Calculated properties

formula & space group & theory & result & lab value \\
\hline
RhSb3 & Im-3 & MS2 & lattice parameter a 9.270 angstrom & a = 9.232 Å (CoAs3 type) \\
Ti2CS & P63/mmc & OFR2 & lattice parameter a 3.188 angstrom; lattice parameter c 11.192 angstrom & a = 3.204, c = 11.211 Å (hexagonal 211 MAX phase, ceramic) \\
orthorhombic Dy4GaSbS9 & #41 & PBE0 & lattice parameter a 13.464 angstrom; lattice parameter b 13.819 angstrom; lattice parameter c 14.101 angstrom & a = 13.476, b = 13.81, c = 14.011 Å (293 K, diffraction, on the paper's own axes) \\
potassium red bronze (KMo3O9) & - & r2SCAN meta-GGA & lattice parameter a 14.637 angstrom; lattice parameter b 7.665 angstrom; beta 92.64 ° & - \\
orthorhombic In2Te3 & #44 & revTPSS & lattice parameter a 4.386 angstrom; lattice parameter b 13.220 angstrom; lattice parameter c 6.274 angstrom & - \\
huntite-type GdFe3(BO3)4 & - & r²SCAN+U & lattice parameter a 9.578 angstrom; lattice parameter c 7.600 angstrom & a = 9.52, c = 7.544 Å (297 K, diffraction) \\
alpha-TiPd & - & SCAN & lattice parameter a 4.545 angstrom; lattice parameter b 2.780 angstrom; lattice parameter c 4.839 angstrom & a = 4.55 Å (powder, X-ray diffraction, on the paper's own axes) \\
Nb2SnC MAX phase & - & vdW-DF3-opt2 & lattice parameter a 3.255 angstrom; lattice parameter c 13.776 angstrom & a = 3.239, c = 13.87 Å (211 MAX phase, hexagonal, powder, 300 K, synchrotron XRD) \\
zircon-type ScPO4 & - & r²SCAN+rVV10 & lattice parameter a 6.565 angstrom; lattice parameter c 5.790 angstrom & a = 6.574, c = 5.791 Å (zircon) \\
orthorhombic CsTmCdTe3 & #63 & r²SCAN0 & lattice parameter a 4.481 angstrom; lattice parameter b 17.085 angstrom; lattice parameter c 11.752 angstrom & a = 4.457, b = 16.824, c = 11.696 Å (293 K, diffraction, on the paper's own axes) \\
alpha-AgGaO2 & #166 & HSE06+D3 & lattice parameter a 2.964 angstrom; lattice parameter c 18.457 angstrom & a = 2.989, c = 18.534 Å (3-layer polytype, powder) \\
orthorhombic Ba3Tb2P4S16 & #60 & SCAN & lattice parameter a 19.253 angstrom; lattice parameter b 10.328 angstrom; lattice parameter c 12.675 angstrom & a = 19.113, b = 10.261, c = 12.616 Å (293 K, diffraction, on the paper's own axes) \\
L21-Ni2TiAl & - & AM05 & lattice parameter a 5.825 angstrom & a = 5.865 Å (L2_1) \\
Ru2Si3 & Pbcn & DFT (PBEsol) & lattice parameter a 11.026 angstrom; lattice parameter b 8.940 angstrom; lattice parameter c 5.519 angstrom & a = 10.991, b = 8.905, c = 5.495 Å (diffraction, on the paper's own axes) \\
cubic CeRh3 & #221 & r2SCAN meta-GGA & lattice parameter a 4.034 angstrom & a = 4.02 Å (Cu3Au type) \\
LiOH & P4/nmm & DFT (PBEsol) & lattice parameter a 3.518 angstrom; lattice parameter c 4.285 angstrom & a = 3.546, c = 4.334 Å (red PbO type) \\
orthorhombic Sr(OH)2 & #62 & HSE06 hybrid DFT & lattice parameter a 9.974 angstrom; lattice parameter b 3.931 angstrom; lattice parameter c 6.051 angstrom & - \\
orthorhombic CsBi3Se5 & #62 & optB86b-vdW & lattice parameter a 22.550 angstrom; lattice parameter b 4.162 angstrom; lattice parameter c 12.455 angstrom & a = 22.74, b = 4.171, c = 12.472 Å (293 K, diffraction, on the paper's own axes) \\
monoclinic Na2Zn3(SeO3)4 & #15 & DFT (PBEsol) & lattice parameter a 12.230 angstrom; lattice parameter b 6.649 angstrom; lattice parameter c 14.681 angstrom; beta 90.25 ° & - \\
rhombohedral Ce15B8N25 & #167 & r²SCAN+rVV10 & lattice parameter a 14.133 angstrom; lattice parameter c 20.873 angstrom & a = 14.5, c = 21.155 Å (diffraction) \\
Na2Be4(B2O5)(BO3)2 & P1 & PBE+D3 & lattice parameter a 8.873 angstrom; lattice parameter b 12.724 angstrom; lattice parameter c 15.291 angstrom; α 89.98 °; beta 89.99 °; unit-cell parameter γ 69.49 ° & - \\
sursassite (Mn2Al3Si3O11(OH)3) & - & HSEsol & lattice parameter a 8.585 angstrom; lattice parameter b 5.712 angstrom; lattice parameter c 9.597 angstrom; beta 109.19 ° & - \\
AgNbO3 & Pbcm & DFT (PBEsol) & lattice parameter a 5.524 angstrom; lattice parameter b 5.604 angstrom; lattice parameter c 15.505 angstrom & a = 5.546, b = 5.603, c = 15.636 Å (292 K, diffraction, on the paper's own axes) \\
chalcopyrite TlCuSe2 & - & DFT (PBE) & lattice parameter a 5.963 angstrom; lattice parameter c 12.020 angstrom & a = 5.844, c = 11.65 Å (chalcopyrite, L.T., 298 K) \\